Computed values

AgNi2Al3 [#10] by PET-OMat-S (machine-learned potential) => Voigt–Reuss–Hill shear modulus 50.93 GPa, Hill-averaged Young's modulus 134.8 GPa, VRH Poisson's ratio 0.324, longitudinal sound speed in the polycrystalline material 5.619 km/s, polycrystalline shear wave velocity 2.868 km/s, ΘD (elastic) 399.9 K
BSnN2Cl [I-4m2] by GW (G0W0 from PBE) => computed minimum direct band gap 2.506 eV
Ga7AlSb8 [#156] by PET-OMAD-S (machine-learned potential) => E_f -0.12 eV/atom
GeO2 [#194] by PBEsol (remark: doubtful) => average nearest-neighbor distance ⟨dNN⟩ 1.735 Å, a 5.668 Å, unit-cell parameter c 9.255 Å, average distance from the Ge site to its 4 nearest neighbors 1.735 Å
Fe3B2O6 [#58] by PBE+U => maximum local spin moment 3.750 μB
SnSiC2 [#115] by PBE => E_f 0.45 eV/atom
CdP2 [#98], +4.5% shear, axes [110] and [001] by SevenNet-0 (machine-learned potential) => E_strained − E_unstrained 2.315 meV atom⁻¹, τ_shear 0.712 GPa
Mn2SiO4 [#227] by PBEsol (remark: not the ground state) => E_f -1.91 eV/atom [experiment: Mn2SiO4 (tephroite, Pnma): formation enthalpy -1731.5 kJ/mol (298.15 K)]
Pb2HfSnO6 [#107] by AM05 (remark: doubtful) => directionally averaged hole effective mass (harmonic mean) 0.655 m_0
Mo4SSe7 [#6], (001) in-plane biaxial strain of +1.5% by LDA => computed band gap Eg 0.68 eV
CdInGaSe4 [#82], (110) in-plane biaxial strain of -1.5% by PBE => conduction-band effective mass 0.12 m_0
LiErSe2 [#166] by PBE (remark: doubtful) => electronic DOS in a window of about ±0.2 eV centered on the Fermi energy 3.807 states/eV per atom, spin polarisation near the Fermi level -97.30 %
Co2Ni2As3P [#25] by revTPSS => electronic DOS in a window of about ±0.2 eV centered on the Fermi energy 0.600 states/eV per atom
HfWSbP [#44], (001) in-plane biaxial strain of -1.2% by PBE => a 3.383 Å, unit-cell parameter b 3.610 Å, unit-cell parameter c 12.24 Å, ρ_calc 11.44 g cm⁻³, average nearest-neighbor distance ⟨dNN⟩ 2.572 Å, min. Sb–1NN distance 2.752 Å
Sr2RuPbO6 [#123] by PBEsol => total magnetic moment per atom 0.24 μB per atom
B2NP [#187] by rev-vdW-DF2 => Voigt–Reuss–Hill shear modulus 43.79 GPa, Hill-averaged Young's modulus 113.2 GPa, C11 438.3 GPa, C12 228.7 GPa, C13 0.17 GPa, C33 32.94 GPa
Zr2In3Al3 [P-4m2] by PW91 => electronic DOS in a window of about ±0.2 eV centered on the Fermi energy 0.522 states/eV per atom
monoclinic LaTaO4 by PBEsol => computed minimum direct band gap 3.532 eV
ReSTe [#216] by PBE => volume per atom 22.0 Å³/atom [experiment: volume 21.19 Å³/atom (diffraction)]
W2MoN3 [R32], R32 order with 67% unlike pairs by PW91 => electronic DOS in a window of about ±0.4 eV centered on the Fermi energy 0.532 states/eV per atom
Hf4ZrN5 [#71] by LDA => electronic DOS in a window of about ±0.2 eV centered on the Fermi energy 0.280 states/eV per atom
H2FeO2, 2D sheet, -1% in-plane biaxial strain by HSE06 => electron affinity 1.05 eV
Hg3Se2Te [#156] by r2SCAN (remark: doubtful: it includes the strain energy of another functional's geometry) => E_f -0.20 eV/atom
PtNi6 [#166], ferromagnetic by PBE => volume per atom 11.8 Å³/atom